Simulation summary

When TaNb2WC2 (space group P3m1) (P3m1 order with 10% unlike pairs) is calculated with optB86b-vdW (remark: doubtful: it includes the strain energy of another functional's geometry), the energy difference ΔE with respect to the P3m1 arrangement having 40% dissimilar-atom pairs is 17.94 meV atom⁻¹.
We ran PBE+D3(BJ) on Mo₂S₇SeW₂ (space group No. 6) and found that its minimum first-shell coordination distance d_min of W is 2.394 Å and its longest W bond length in the first coordination shell is 2.528 Å.
When SnS (space group Fm-3m) (on the lattice of PbS) is calculated with GGA-PBE, the polycrystalline longitudinal sound velocity is 4.005 km s⁻¹, the polycrystalline transverse sound velocity is 2.409 km s⁻¹ and the Debye temperature from elastic constants is 264.5 K. Experiment gives unstrained SnS (Pnma) a longitudinal speed of sound of 3715 m/s (ultrasonic pulse echo) and a transverse speed of sound of 1701 m/s (ultrasonic pulse echo). Experiment gives unstrained SnS (phase not stated) a Debye temperature of 270 K (80 K).
When zinc-blende GaN (space group F-43m) (+3% biaxial strain in the (001) plane) is calculated with r²SCAN, the static εr is 10.5. In the lab, unstrained GaN (zincblende, F-43m) shows a static permittivity of 9.3.
When rubidium tetrafluoroaluminate (space group No. 123) is calculated with r²SCAN, the relative total energy (P4/mbm phase taken as zero) is 3.08 meV atom⁻¹.
We ran SevenNet-0 (machine-learned potential) on Co₂Ge₂Th (space group No. 129) and found that its volume per atom is 16.7 Å3/atom.
When NiFe (space group Pm-3m) is calculated with GGA-PBEsol, the net magnetic moment μ is 1.70 μ_B/atom. In experiments on Fe0.5Ni0.5 (alloy, Fm-3m), the saturation moment per atom is 1.65 μB (magnetisation).
We ran AM05 on S₄SnTi (space group No. 156) and found that its calculated band gap is 0.42 eV.